Simulation summary

Q: What does rev-vdW-DF2 give for PtSe3Sn [No. 2] (P-1 ordering) (remark: doubtful: two programs disagree under rev-vdW-DF2)?
A: The energy relative to the C2/m ordering is -60.88 meV atom⁻¹.

Q: What does PBEsol give for Sc4CP2 [I4/mmm]?
A: The bulk modulus is 106 GPa.

Q: What does HSE06 give for LiBeP [P63/mmc]?
A: The calculated Eg^dir is 2.710 eV.

Task: estimate the PBEsol result for C5MoSi3W [No. 160] ((0001) in-plane biaxial strain of -1.5%).
Answer: volume 11.0 Å3/atom

Q: What does HSE06 give for AgINi2O6 [No. 146] ((0001) plane strained biaxially by +2%, remaining dimensions unchanged) (remark: not the ground state)?
A: The magnetic moment per atom is 0.40 Bohr magnetons per atom.

Task: estimate the BLYP result for TiCo2Al [P4/mmm] (on the lattice of TiRu2Al).
Answer: calculated electronic band gap 0.00 eV

Task: estimate the GLLB-SC result for Mg2PbS3 [No. 156] (remark: doubtful).
Answer: mh* (harmonic average over directions) 1.333 m₀

Task: estimate the MVS result for AuSbSn [R-3m].
Answer: reflectivity at 589 nm 75.75 %, index of refraction at 589 nm 1.969, extinction coefficient k at 589 nm 4.865, index of refraction at 193 nm 0.786 and extinction coefficient k at 193 nm 1.985

Q: What does LAK give for Al3GaP4S12Se4 [No. 1]?
A: The median energy of optical transitions is 6.717 eV.

Task: estimate the HSE06+D3(BJ) result for In4S2Se3Te [No. 6] (pressurized to 4.5 GPa).
Answer: calculated Eg^dir 0.647 eV and median energy of optical transitions 4.747 eV

Q: What does HSE06 give for Al8Sn [I4/mmm]?
A: The volume is 17.6 Å3/atom.

Q: What does MS2 give for Cu7Si2 [No. 164] (pressurized to 12 GPa)?
A: The volume is 10.9 Å3/atom.

Task: estimate the PBEsol result for Co2NiW [No. 139] (pressurized to 5 GPa).
Answer: magnetic moment per atom 0.00 Bohr magnetons per atom

Task: estimate the HSE06+D3 result for C10H10Cl2ZnN6O2 [No. 2] (using the C10H10Cl2HgN6O2 cell parameters).
Answer: average nearest-neighbor distance 1.266 angstrom and average of the 6 shortest interatomic distances from the Zn site 2.442 angstrom

Task: estimate the r²SCAN result for NpGa3 [Pm-3m].
Answer: max. atomic spin moment ms 3.562 μB
Experiment gives NpGa3 (Pm-3m) an ordered moment of 1.5 μB (for Np, Mössbauer spectroscopy).

Task: estimate the r²SCAN result for CdGePBi [I212121].
Answer: volume 27.9 Å3/atom

Task: estimate the r²SCAN result for FeCoPd4Ni5 [Cm] (+3% biaxial strain in the (001) plane).
Answer: magnetic moment per atom 0.93 Bohr magnetons per atom

Task: estimate the HSE06 result for Ir2Si2Sr [No. 139].
Answer: calculated electronic band gap 0.00 eV

Task: estimate the BLYP result for Ba2In7Sn [No. 115] (uniaxial [110] strain of -1%) (remark: doubtful).
Answer: electronic density of states near the Fermi level (within about 0.2 eV) 0.290 states/eV per atom

Task: estimate the B1WC result for Pb4SSeTe2 [No. 123].
Answer: calculated electronic band gap 0.70 eV

Task: estimate the HSE06 result for K2NaO9Ta3 [No. 164] ((0001) in-plane biaxial strain of -1.6%).
Answer: calculated Eg^dir 3.840 eV, strain energy per atom 7.889 meV atom⁻¹ and average in-plane stress (tensile positive) -6.195 GPa

Q: What does TASK give for CsRb2Ag3As2 [R-3m] (-1.5% biaxial strain in the (0001) plane) (remark: doubtful)?
A: The mh* (harmonic average over directions) is 0.858 m₀.

Task: estimate the MACE-MPA-0 (machine-learned potential) result for Cd3Cr [No. 221] (remark: not the ground state).
Answer: volume 20.4 Å3/atom

Task: estimate the optPBE-vdW result for Ni4PdPt3 [No. 25].
Answer: electronic density of states near the Fermi level (within about 0.2 eV) 1.575 states/eV per atom, DOS spin polarization near EF -47.00 % and max. atomic spin moment ms 0.715 μB

Task: estimate the PBEsol result for CoCuIrW [No. 216] (pressurized to 2 GPa).
Answer: magnetic moment per atom 0.26 Bohr magnetons per atom

Q: What does DD-RSH-CAM give for AlGaSe3 [No. 36] (+2% [001] uniaxial strain, lateral dimensions fixed)?
A: The calculated electronic band gap is 1.94 eV.

Task: estimate the PET-OMat-S (machine-learned potential) result for AlFe3Ti2 [No. 123].
Answer: bulk modulus 170 GPa

Task: estimate the r2SCAN50 result for Ag3AsS4 [No. 31] ([100], [010] shear strain component = +2.25%).
Answer: calculated electronic band gap 4.36 eV

Q: What does BEEF-vdW give for Fe2S3 [R-3]?
A: The electronic density of states near the Fermi level (within about 0.2 eV) is 0.873 states/eV per atom, the DOS spin polarization near EF is -75.30 % and the max. atomic spin moment ms is 1.051 μB.

Task: estimate the vdW-DF-cx result for LaRu2Si [No. 63] (remark: doubtful: it includes the strain energy of another functional's geometry).
Answer: formation energy per atom -0.56 eV atom⁻¹

Q: What does PBEsol give for full-Heusler AlCo2Fe ((110) in-plane biaxial strain of +2.4%)?
A: The crystallographic density Dx is 7.255 g/cm^3, the average nearest-neighbor distance is 2.429 angstrom, the shortest Al–X distance (X in the first shell) is 2.434 angstrom, the maximum first-shell Al–neighbour separation r_max is 2.490 angstrom and the (110) out-of-plane strain is -1.493 %.

Q: What does PBEsol+DMFT give for Rh3Si2Y [No. 191]?
A: The largest paramagnetic-state d-shell local moment at long times is 0.000 μB, the maximum instantaneous local moment of a d shell is 1.161 μB and the quasiparticle mass enhancement is 1.039.